DFT results

With GGA-PBE, we obtain for sodium iodide (NaI) [Fm-3m] a VRH Poisson's ratio of 0.267, a polycrystalline longitudinal sound velocity of 2.708 km s⁻¹, a shear sound speed (polycrystalline) of 1.527 km s⁻¹ and a Debye temperature derived from elastic moduli of 154.7 K. In experiments on it, the Poisson's ratio is 0.28, the longitudinal speed of sound is 2.72 km/s (298 K), the transverse speed of sound is 1.518 km/s (NaCl structure, polycrystal, derived from elastic constants and density, VRH average) and the Debye temperature is 164 K (rocksalt, calorimetric, low-temperature limit).
Calculations on TaNaN2 [R-3m] ((11-20)-plane biaxial strain: -2.4%) with GGA-PBEsol yield a VRH Poisson's ratio of 0.221, a polycrystalline longitudinal sound velocity of 6.186 km s⁻¹, a shear sound speed (polycrystalline) of 3.703 km s⁻¹ and a Debye temperature derived from elastic moduli of 543.7 K.
With GGA-PBEsol, we obtain for aluminium antimonide (AlSb) [F-43m] (4 GPa) a VRH Poisson's ratio of 0.319, a polycrystalline longitudinal sound velocity of 4.922 km s⁻¹, a shear sound speed (polycrystalline) of 2.539 km s⁻¹ and a Debye temperature derived from elastic moduli of 281.0 K. When AlSb (F-43m) at ambient pressure is measured, the longitudinal speed of sound is 4.85 km/s (298 K) and the transverse speed of sound is 2.84 km/s. When AlSb (zincblende, F-43m) at ambient pressure is measured, the Poisson's ratio is 0.33 and the Debye temperature is 292 K (300 K).
With GGA-PBEsol, we obtain for zinc-blende aluminum monophosphide a VRH Poisson's ratio of 0.275, a polycrystalline longitudinal sound velocity of 7.936 km s⁻¹, a shear sound speed (polycrystalline) of 4.421 km s⁻¹ and a Debye temperature derived from elastic moduli of 536.1 K. Experimentally, AlP (F-43m) has a Debye temperature of 687 K (300 K).
Calculations on rock-salt BaO [Fm-3m] with GGA-PBEsol yield a VRH Poisson's ratio of 0.292, a polycrystalline longitudinal sound velocity of 4.562 km s⁻¹, a shear sound speed (polycrystalline) of 2.472 km s⁻¹ and a Debye temperature derived from elastic moduli of 299.2 K. Measurements on it find a Poisson's ratio of 0.282 (rock salt, 280 K, adiabatic, Hill average of single-crystal constants, ultrasonic pulse), a longitudinal speed of sound of 4.489 km/s (rock salt, 280 K, adiabatic, Hill average of single-crystal constants, ultrasonic pulse), a transverse speed of sound of 2.436 km/s (rock salt, single crystal, 298 K, Hill average from single-crystal constants, ultrasonic pulse) and a Debye temperature of 291 K (NaCl type, from elastic constants).
With GGA-PBE, we obtain for rock-salt SrS [Fm-3m] a VRH Poisson's ratio of 0.228, a polycrystalline longitudinal sound velocity of 5.073 km s⁻¹, a shear sound speed (polycrystalline) of 3.013 km s⁻¹ and a Debye temperature derived from elastic moduli of 327.6 K.
Calculations on zinc-blende beryllium selenide [F-43m] ((001)-plane biaxial strain: -2.25%) with GGA-PBEsol yield a VRH Poisson's ratio of 0.241, a polycrystalline longitudinal sound velocity of 6.064 km s⁻¹, a shear sound speed (polycrystalline) of 3.544 km s⁻¹ and a Debye temperature derived from elastic moduli of 460.9 K.
With GGA-PBEsol, we obtain for ZB gallium monoarsenide a VRH Poisson's ratio of 0.242, a polycrystalline longitudinal sound velocity of 4.889 km s⁻¹, a shear sound speed (polycrystalline) of 2.853 km s⁻¹ and a Debye temperature derived from elastic moduli of 332.6 K. Measurements on it find a Poisson's ratio of 0.24, a longitudinal speed of sound of 5.2 km/s (cubic), a transverse speed of sound of 3.35 km/s (300 K) and a Debye temperature of 345 K.
With DFT-LDA, we obtain for cubic boron antimonide a VRH Poisson's ratio of 0.180, a HV (empirical estimate) of 13.62 GPa, a polycrystalline longitudinal sound velocity of 6.058 km s⁻¹, a shear sound speed (polycrystalline) of 3.784 km s⁻¹ and a Debye temperature derived from elastic moduli of 478.3 K.
With GGA-PBE, we obtain for caesium iodide (CsI) [Fm-3m] a VRH Poisson's ratio of 0.292, a polycrystalline longitudinal sound velocity of 1.957 km s⁻¹, a shear sound speed (polycrystalline) of 1.062 km s⁻¹ and a Debye temperature derived from elastic moduli of 89.88 K. In the lab, CsI (CsCl structure, Pm-3m) shows a Debye temperature of 126.2 K (0 K, from elastic constants, low-temperature limit). In the lab, CsI (CsCl type, Pm-3m) shows a Poisson's ratio of 0.26, a longitudinal speed of sound of 2.225 km/s (286 K, Hill average from single-crystal constants, ultrasonic pulse) and a transverse speed of sound of 1.276 km/s (286 K, Hill average of single-crystal elastic constants, ultrasonic pulse).
With GGA-PBE, we obtain for rock-salt TlCl [Fm-3m] a VRH Poisson's ratio of 0.327. Experiment gives TlCl (CsCl type, Pm-3m) a Poisson's ratio of 0.33 (300 K, Hill average from single-crystal constants, ultrasonic pulse).
Calculations on alpha-caesium chloride with DFT-LDA yield a VRH Poisson's ratio of 0.260, a polycrystalline longitudinal sound velocity of 3.133 km s⁻¹, a shear sound speed (polycrystalline) of 1.784 km s⁻¹ and a Debye temperature derived from elastic moduli of 187.7 K. Experiment gives it a Poisson's ratio of 0.27 (cubic, polycrystal, 293 K), a longitudinal speed of sound of 2.839 km/s (CsCl structure, polycrystal, derived from elastic constants and density, VRH average), a transverse speed of sound of 1.594 km/s (CsCl type, 286 K, Hill average from single-crystal constants, ultrasonic pulse) and a Debye temperature of 160.5 K (CsCl type, 298 K, from elastic constants, Hill average from single-crystal constants).
With r2SCAN meta-GGA, we obtain for W7Ta [Im-3m] a VRH Poisson's ratio of 0.291, a polycrystalline longitudinal sound velocity of 5.153 km s⁻¹, a shear sound speed (polycrystalline) of 2.796 km s⁻¹ and a Debye temperature derived from elastic moduli of 367.7 K.
With GGA-PBEsol, we obtain for cubic cadmium(II) telluride (6 GPa) a VRH Poisson's ratio of 0.426, a polycrystalline longitudinal sound velocity of 3.562 km s⁻¹, a shear sound speed (polycrystalline) of 1.279 km s⁻¹ and a Debye temperature derived from elastic moduli of 138.2 K. In experiments on CdTe (F-43m) at ambient pressure, the Debye temperature is 160 K (calorimetric, limit T to 0 K). In experiments on CdTe (zincblende, F-43m) at ambient pressure, the Poisson's ratio is 0.41, the longitudinal speed of sound is 3.4 km/s (300 K) and the transverse speed of sound is 1.7 km/s (300 K).
Calculations on auricupride (Cu3Au) with GGA-PBEsol yield a VRH Poisson's ratio of 0.349, a polycrystalline longitudinal sound velocity of 4.431 km s⁻¹, a shear sound speed (polycrystalline) of 2.131 km s⁻¹ and a Debye temperature derived from elastic moduli of 304.8 K. In experiments on it, the Debye temperature is 284 K.
Calculations on Mg2Si [Fm-3m] (-1.6% biaxial strain in the (001) plane) with GGA-PBEsol (remark: doubtful) yield a VRH Poisson's ratio of 0.189. In the lab, unstrained Mg2Si (Fm-3m) shows a Poisson's ratio of 0.18.
Calculations on dipotassium monosulfide (K2S) [Fm-3m] with DFT-LDA yield a VRH Poisson's ratio of 0.304, a polycrystalline longitudinal sound velocity of 4.379 km s⁻¹, a shear sound speed (polycrystalline) of 2.323 km s⁻¹ and a Debye temperature derived from elastic moduli of 246.2 K.
With GGA-PBEsol, we obtain for perovskite potassium zinc trifluoride (12 GPa) a VRH Poisson's ratio of 0.338, a polycrystalline longitudinal sound velocity of 6.664 km s⁻¹, a shear sound speed (polycrystalline) of 3.299 km s⁻¹ and a Debye temperature derived from elastic moduli of 482.5 K. Experiment gives KZnF3 (cubic perovskite, Pm-3m) at ambient pressure a longitudinal speed of sound of 5.733 km/s (295 K, isotropic Hill average of measured single-crystal elastic constants, ultrasonic pulse) and a Debye temperature of 437.3 K (295 K, from elastic constants, from Hill-average sound velocities, ultrasonic pulse). Experiment gives KZnF3 (perovskite, Pm-3m) at ambient pressure a Poisson's ratio of 0.289 (295 K, Hill average of measured single-crystal constants, ultrasonic pulse) and a transverse speed of sound of 3.121 km/s (295 K, Hill average of measured single-crystal constants, ultrasonic pulse).
With DFT-LDA, we obtain for magnesium monoxide (MgO) [Fm-3m] a VRH Poisson's ratio of 0.187, a polycrystalline longitudinal sound velocity of 9.771 km s⁻¹, a shear sound speed (polycrystalline) of 6.060 km s⁻¹ and a Debye temperature derived from elastic moduli of 955.5 K. In the lab, it shows a Poisson's ratio of 0.18 (rock salt, 293 K), a longitudinal speed of sound of 9.696 km/s (rock salt, 293 K, Hill average of single-crystal constants, resonance), a transverse speed of sound of 6.014 km/s (rock salt, 300 K, Hill average of single-crystal constants, ultrasonic pulse) and a Debye temperature of 946 K (calorimetric, low-temperature limit).
Calculations on NbMo [Pm-3m] with GGA-PBE yield a VRH Poisson's ratio of 0.333, a polycrystalline longitudinal sound velocity of 5.925 km s⁻¹, a shear sound speed (polycrystalline) of 2.964 km s⁻¹ and a Debye temperature derived from elastic moduli of 385.1 K. When Nb0.5Mo0.5 (alloy, bcc, Im-3m) is measured, the Debye temperature is 380 K (calorimetric).
Calculations on fluorite-type strontium dichloride [Fm-3m] (1.5 GPa) with GGA-PBEsol yield a VRH Poisson's ratio of 0.341, a polycrystalline longitudinal sound velocity of 4.486 km s⁻¹, a shear sound speed (polycrystalline) of 2.205 km s⁻¹ and a Debye temperature derived from elastic moduli of 247.0 K. Experimentally, SrCl2 (fluorite, Fm-3m) at ambient pressure has a Poisson's ratio of 0.327 (298 K, Hill average of single-crystal constants, Brillouin scattering elastic constants), a longitudinal speed of sound of 4.284 km/s (298 K, isotropic Hill average from single-crystal constants, Brillouin scattering elastic constants), a transverse speed of sound of 2.168 km/s (300 K, isotropic Hill average from single-crystal constants, pulse ultrasonic elastic constants) and a Debye temperature of 238.4 K (300 K, from elastic constants, Hill average from single-crystal constants).
With GGA-PBEsol, we obtain for rock-salt ScP [Fm-3m] a VRH Poisson's ratio of 0.238, a polycrystalline longitudinal sound velocity of 7.441 km s⁻¹, a shear sound speed (polycrystalline) of 4.363 km s⁻¹ and a Debye temperature derived from elastic moduli of 548.2 K.
Calculations on A15 W3Si [Pm-3n] with GGA-PBEsol yield a VRH Poisson's ratio of 0.285, a polycrystalline longitudinal sound velocity of 5.527 km s⁻¹, a shear sound speed (polycrystalline) of 3.029 km s⁻¹ and a Debye temperature derived from elastic moduli of 410.0 K.
With GGA-PBEsol, we obtain for zinc-blende ZnO (under uniaxial strain of +2.4% in the [110] direction) a VRH Poisson's ratio of 0.374, a polycrystalline longitudinal sound velocity of 5.843 km s⁻¹, a shear sound speed (polycrystalline) of 2.622 km s⁻¹ and a Debye temperature derived from elastic moduli of 386.3 K. Experimentally, unstrained ZnO (P63mc) has a Poisson's ratio of 0.358 (single crystal), a longitudinal speed of sound of 6340 m/s, or 6.34 km/s and a transverse speed of sound of 2.84 km/s (Voigt-Reuss-Hill average of measured elastic constants). Experimentally, unstrained ZnO (zincite, P63mc) has a Debye temperature of 410 K (polycrystal, 298 K, from elastic constants, 99% dense).